AgMo3O6(PO4)2 (P21/m): theory against experiment

Volume. Calculations give 12.84 Å³/atom with r²SCAN+U. Measurements give 12.81 Å³/atom (diffraction).